Simulation summary

BaSrTi2O6 [R3m] was studied in PBE (remark: doubtful: it includes the strain energy of another functional's geometry), where its energy of mixing from BaTiO3 and SrTiO3 in the R3m structure equals 7.409 meV/atom.
A two-dimensional (2D) nanosheet of Ge4SSe3 [Pmc2_1] (1L) was studied in HSE06@PBE, where its calculated band gap equals 1.67 eV. Measurements on GeS0.25Se0.75 (alloy, Pnma) find a band gap of 1.27 eV (nanostructure, diffuse reflectance).
Within PBEsol, HfO2 [P42/nmc] is found to have a calculated band gap of 4.64 eV. Experiment gives HfO2 (amorphous) a band gap of 5.7 eV (electron energy loss spectroscopy).
An As-on-S substitution (next to 3 Mo) in TiMoS4 [P-6m2] (sublattice concentration 1/16) was studied in PBE+D3(BJ), where its substitution energy equals 1.83 eV.
Within LDA, the NaAlSSe (11-20) surface [R3m] (9.0 Å thick film) is found to have an ionization energy of 5.00 eV.
Within PBE, CsKTeCl6 [F-43m] is found to have a lattice constant a of 10.56 Å.
Within PBEsol, ZrScBC2 [Cmcm] is found to have a density of states within about 0.4 eV of the Fermi level of 0.220 states/eV per atom and an energy of mixing from Sc2BC2 and Zr2BC2 in the I4/mmm structure of -29.05 meV/atom.
Within PBE, Rb2LiFeF6 [P-3m1] (remark: without LO-TO splitting) is found to have a top optical phonon of 551 cm-1.
the Mg2Pb (10-10) surface [P-3m1] (8.8 Å thick film) was studied in r2SCAN, where its surface energy equals 0.57 J/m2.
the CdSnO3 (100) surface [C2/m] (5.8 Å thick film) was studied in r2SCAN, where its electron affinity equals 5.91 eV.
Within SevenNet-l3i5 (machine-learned potential), a neutral Ta interstitial in TaAl [P4/mmm] (32-atom cell, Ta-rich growth conditions) is found to have a defect formation energy of 3.30 eV.
Within HSE06@PBE, zinc-blende BN is found to have a calculated band gap of 5.86 eV. In experiments on BN (F-43m), the band gap is 6.4 eV (zincblende, 300 K, indirect).
Within PBEsol+D3(BJ), ZnSe [P6_422] is found to have a calculated widest gap near the Fermi level of 0.419 eV and a calculated gap between filled and empty levels of 0.419 eV. In experiments on ZnSe (F-43m), the band gap is 2.58 eV (298 K, direct).
Within LDA, a two-dimensional (2D) nanosheet of 1T-TaS2 (5-layer stack) is found to have a density of states within about 0.2 eV of the Fermi level of 0.535 states/eV per atom.
Within PBEsol, GeSiS3O [P1] is found to have an energy of formation of -0.90 eV/atom.
A neutral vacancy on the Sb sublattice (next to 2 Al and 2 B) in InBAl2Sb4 [Pmm2] (32-atom cell, μ_i = μ_i(pure element)) was studied in revPBE+D3(BJ) (remark: doubtful: it includes the strain energy of another functional's geometry), where its defect formation energy equals 3.27 eV.